BaMgF4 (Cmc21)
functional: vdW-DF2
B<sub>0</sub>: 58 GPa
expt.: bulk modulus 60.65 GPa (orthorhombic, 293 K, adiabatic, Hill average of measured single-crystal constants, ultrasonic pulse)

chalcopyrite CuGaSe2 (I-42d)
functional: vdW-DF-cx
B<sub>0</sub>: 68 GPa
expt.: bulk modulus 71 GPa (chalcopyrite)

huntite-type GdFe<sub>3</sub>(BO<sub>3</sub>)<sub>4</sub>
functional: r²SCAN
B<sub>0</sub>: 180 GPa

ReB<sub>4</sub> (P6<sub>3</sub>/mmc)
functional: PBEsol, Reuss's bound at 300 K, on the crystal relaxed again in that
B<sub>0</sub>: 302 GPa

galena (PbS) (Fm-3m), based on the r²SCAN-rVV10 crystal structure
functional: RPA
B<sub>0</sub>: 64 GPa
expt.: bulk modulus 58.6 GPa (galena, 298 K, adiabatic, from single-crystal constants)

karrooite (MgTi2O5) (Cmcm)
functional: revTPSS
B<sub>0</sub>: 168 GPa
expt.: bulk modulus 158 GPa (karrooite (pseudobrookite type), disordered cations, K' fixed at 4, high-pressure X-ray diffraction)

Ca<sub>2</sub>Fe<sub>2</sub>O<sub>5</sub> (Pnma)
functional: r2SCAN0
B<sub>0</sub>: 147 GPa

strontiofluorite (SrF<sub>2</sub>)
functional: rVV10
B<sub>0</sub>: 73 GPa
expt.: bulk modulus 71.37 GPa (298 K, ultrasonic pulse superposition)

otavite (CdCO<sub>3</sub>)
functional: vdW-DF2, Reuss's bound, as under hydrostatic pressure
B<sub>0</sub>: 82 GPa
expt.: bulk modulus 98 GPa (powder, 295 K, X-ray P-V data to 7.3 GPa)

Cs2KMnF6 (Fm-3m)
functional: r²SCAN
B<sub>0</sub>: 39 GPa

EuB6 (Pm-3m)
functional: RPBE
B<sub>0</sub>: 145 GPa
expt.: bulk modulus 157 GPa (single crystal, 298 K, X-ray compression)

Ca3Al2Si3O12 (Ia-3d)
functional: optB88-vdW
B<sub>0</sub>: 162 GPa
expt.: bulk modulus 169 GPa (garnet, 298 K)

Cr3Si-type Mo<sub>3</sub>Si
functional: RPBE
B<sub>0</sub>: 240 GPa

NbFeSb half-Heusler
functional: revPBE+D3
B<sub>0</sub>: 186 GPa

skutterudite LaRu<sub>4</sub>Sb<sub>12</sub>
functional: optB88-vdW
B<sub>0</sub>: 93 GPa
expt.: bulk modulus 98 GPa (filled skutterudite)

zircon-type CeVO<sub>4</sub>
functional: r²SCAN
B<sub>0</sub>: 109 GPa
expt.: bulk modulus 125 GPa (zircon, powder, 300 K, high-pressure synchrotron XRD)

hexagonal NiS
functional: r²SCAN
B<sub>0</sub>: 113 GPa
expt.: bulk modulus 156 GPa (NiAs type, isothermal, powder XRD)

NdScO<sub>3</sub> (Pnma)
functional: HSE06+D3
B<sub>0</sub>: 184 GPa

A15 V3Si (Pm-3n)
functional: vdW-DF-cx
B<sub>0</sub>: 209 GPa
expt.: bulk modulus 176 GPa (300 K)

bcc Fe
functional: LDA
B<sub>0</sub>: 252 GPa
expt.: bulk modulus 168 GPa (α, 300 K)

rock-salt LiBr (Fm-3m)
functional: B3LYP
B<sub>0</sub>: 24 GPa
expt.: bulk modulus 23.8 GPa (rocksalt, 293 K)

diamond cubic Si (Fd-3m)
functional: BLYP
B<sub>0</sub>: 78 GPa
expt.: bulk modulus 97.83 GPa (single crystal, from single-crystal elastic constants)

rock-salt NiO
functional: vdW-DF3-opt2
B<sub>0</sub>: 208 GPa
expt.: bulk modulus 189 GPa

rock-salt NaF (Fm-3m)
functional: RPBE
B<sub>0</sub>: 38 GPa
expt.: bulk modulus 46.4 GPa (villiaumite, static compression)